First-principles data

1. AlAs₄BGaIn (I4̄, No. 82), on the lattice of InGaAlBP4: LDA theoretical min. direct gap 0.889 eV
2. AlCaFe₃Zn (P2/m, No. 10): r²SCAN (remark: without LO-TO splitting) highest Γ-point phonon frequency 337 cm^-1
3. HfMoS₈Sn₂ (C2/m, No. 12), +0.75% biaxial strain in the (010) plane: r²SCAN theoretical band gap 0.00 eV
4. Cl₆CsGeTl (P312, No. 149): r2SCAN+SOC V/N 35.5 A^3/atom
5. ordered Nb₂Te₀.₅S₀.₅ (Imma, No. 74): r2SCAN+D3(BJ) formation energy -0.58 eV per atom
6. Ge₂HfSi₂W (P4mm, No. 99), on the lattice of NbWGe2Si2: revTPSS density of electronic states g(E) within roughly 0.2 eV on either side of the Fermi level 0.285 states/eV per atom
7. N₆Nb₂Ta₃Ti (R32, No. 155): PBEsol bulk modulus K 343 GPa
8. Al₃Co (P4/mmm, No. 123): HSE06 V/N 13.9 A^3/atom
9. ordered Cs₂MgSn₀.₅Si₀.₅ (Amm2, No. 38): LC-ωPBE+SOC lowest q = 0 optical phonon frequency ν_opt (minus sign if imaginary) 34.82 cm^-1
10. GaAl2PAs2 (I-4m2), +2.4% biaxial strain in the (001) plane: r²SCAN V/N 22.5 A^3/atom
11. wurtzite CdSe (P6₃mc, No. 186), +1% biaxial strain in the (10-10) plane, other dimensions held: HSE06 theoretical min. direct gap 1.500 eV; vs measured: unstrained CdSe (wurtzite, P63mc): band gap 1.73 eV
12. ordered Mg₀.₄Cd₀.₄Hg₀.₂Te (R3m, No. 160): HSE06 lowest q = 0 optical phonon frequency ν_opt (minus sign if imaginary) 19.91 cm^-1
13. InLi₅O₄ (C2/m, No. 12): HSE06 formation energy -1.76 eV per atom
14. La₂NaO₃S₃Ta (Pc, No. 7): PBEsol V/N 19.1 A^3/atom
15. delafossite CuAlO2 (R-3m): HSE06+BSE Eb (lowest direct exciton) 0.565 eV, optical gap (lowest bright exciton) 3.594 eV, index of refraction at 589 nm (excitons included) 2.462
16. Ag4CaAs2 (R-3m): PBEsol lowest q = 0 optical phonon frequency ν_opt (minus sign if imaginary) 58.88 cm^-1
17. ordered TaVGe₀.₅Si₀.₅ (P4mm, No. 99): optB88-vdW V/N 15.1 A^3/atom
18. CuIn₂SbSe₂ (I4̄m2, No. 119): HSE06 theoretical band gap 0.25 eV
19. orthorhombic InO₄V, -0.8% uniaxial strain along [100]: LDA V/N 13.2 A^3/atom; vs measured: unstrained InO4V (Cmcm): volume 13.53 Å³/atom (diffraction)
20. S₃Se₃VZr₂ (P1, No. 1): HSE12s maximum local spin moment 1.139 μ_B
21. MgMnPt₂ (Pmmm, No. 47), at 4.5 GPa: LDA density of electronic states g(E) within roughly 0.4 eV on either side of the Fermi level 0.452 states/eV per atom, maximum local spin moment 3.509 μ_B
22. BrF₃Sn₂ (Cmcm, No. 63): PBEsol+D3 (remark: doubtful: it includes the strain energy of another functional's geometry) formation energy -1.95 eV per atom
23. MgIrGa (I4mm), +1% biaxial strain in the (001) plane: HSE06 theoretical band gap 0.00 eV
24. Se₄SnZn₂ (I4̄2m, No. 121): GW (G0W0@HSE06) theoretical band gap 2.53 eV
25. AsN₆Sb (R3, No. 146): PET-OMAD-S (machine-learned potential) lowest q = 0 optical phonon frequency ν_opt (minus sign if imaginary) 161.0 cm^-1
26. ordered Mg₀.₄Zn₀.₆S₀.₈Se₀.₂ (Imm2, No. 44): r²SCAN (remark: doubtful) harmonic average of the effective mass of holes over crystal directions 0.565 m0
27. ordered Sr₀.₅Ca₀.₅CO₃ (R3̄, No. 148): MACE-MPA-0 (machine-learned potential) V/N 13.7 A^3/atom; vs measured: Sr0.5Ca0.5CO3 (Pmc21): volume 12.24 Å³/atom (diffraction)
28. BaNNi₂Si₂ (I4/mmm, No. 139): r²SCAN density of electronic states g(E) within roughly 0.2 eV on either side of the Fermi level 0.424 states/eV per atom
29. ScAl3N4 (Amm2), -1% biaxial strain in the (010) plane: PBEsol (remark: without LO-TO splitting) highest Γ-point phonon frequency 726 cm^-1
30. HfPdPtZn (I4̄m2, No. 119): r²SCAN density of electronic states g(E) within roughly 0.2 eV on either side of the Fermi level 0.282 states/eV per atom, mean Fermi speed 3.093 10⁵ m/s, direction-averaged Drude plasma frequency 2.245 eV, in-plane Drude plasma frequency 2.664 eV, Drude plasma energy ħω_p along the c axis 0.959 eV, direction-averaged resistivity scaling figure of merit (ρ0λ) 44.34 10⁻¹⁶ Ω m²
31. tetradymite-type Sb2SeTe2 (R-3m), at 4 GPa: rVV10 lowest q = 0 optical phonon frequency ν_opt (minus sign if imaginary) 52.37 cm^-1
32. B19 IrW (Pmma, No. 51), -1.5% biaxial strain in the (010) plane: r²SCAN theoretical band gap 0.00 eV